Calculations on the (100) surface of Ga3PBi2 (Imm2) (8.5 Å film) with PBEsol yield a conduction band minimum below the vacuum level of 3.87 eV.
With PBE, we obtain for the (110) surface of Ge2N2O (Imm2) (5.9 Å film) a conduction band minimum below the vacuum level of 5.01 eV.
With PBE, we obtain for a (100) slab of orthorhombic AlAsGa$_2$Sb$_2$ (Imm2, no. 44) (slab thickness = 8.6 Å) a conduction band minimum below the vacuum level of 4.18 eV.
With optB86b-vdW, we obtain for an isolated sheet of orthorhombic GeS (Pnma, no. 62) (3-layer) a conduction band minimum below the vacuum level of 3.64 eV. In experiments on GeS (Pnma), the electron affinity is 4.11 eV (photoemission ionisation energy minus band gap).
With PBEsol, we obtain for a (010) slab of orthorhombic AgAlO$_2$ (slab thickness = 10.3 Å) a conduction band minimum below the vacuum level of 5.23 eV.
Calculations on a (11-20) slab of trigonal ordered InP$_{0.5}$Sb$_{0.5}$ (P3m1, no. 156) (slab thickness = 4.4 Å) with PBE yield a conduction band minimum below the vacuum level of 3.43 eV.
Calculations on a (001) slab of tetragonal O$_6$Sb$_2$Zn (P4$_2$/mnm, no. 136) (slab thickness = 18.7 Å) with PBEsol yield a conduction band minimum below the vacuum level of 6.44 eV.
Calculations on a (11-20) slab of trigonal ordered In$_{0.5}$Ga$_{0.5}$Sb (P3m1, no. 156) (slab thickness = 9.1 Å) with PBEsol+D3 yield a conduction band minimum below the vacuum level of 3.71 eV.
With PBE, we obtain for a (11-20) slab of trigonal ordered CdS$_{0.5}$Se$_{0.5}$ (P3m1, no. 156) (slab thickness = 8.6 Å) a conduction band minimum below the vacuum level of 4.29 eV.
Calculations on a (11-20) slab of rhombohedral AlBSb$_2$ (R3m, no. 160) (slab thickness = 4.0 Å) with r2SCAN yield a conduction band minimum below the vacuum level of 4.04 eV.
With PBE, we obtain for a (11-20) slab of 2H-GaSb (slab thickness = 12.9 Å) a conduction band minimum below the vacuum level of 3.67 eV. In experiments on GaSb (zinc blende, F-43m), the electron affinity is 4.06 eV.
With HSE06, we obtain for a (010) slab of monoclinic ordered HgS$_{0.5}$Se$_{0.5}$ (Cm, no. 8) (slab thickness = 10.6 Å) a conduction band minimum below the vacuum level of 4.52 eV.